Simulation summary

[rev-vdW-DF2] FeC₂N₂S₂ (space group No. 12): a-axis lattice constant = 10.48 Å, cell parameter along the b axis = 3.616 Å, c-axis lattice parameter = 6.068 Å, calculated density = 2.533 g/cm³, average nearest-neighbor distance = 1.424 Å, ∠(a, c) of the conventional cell = 101.3 °; vs experiment: a = 10.63, b = 3.742, c = 6.168 Å (10 K, neutron powder diffraction, on the paper's own axes)
[r2SCAN meta-GGA] FeSb (space group P63/mmc), spins ferromagnetic: magnetic moment = 1.01 μB per atom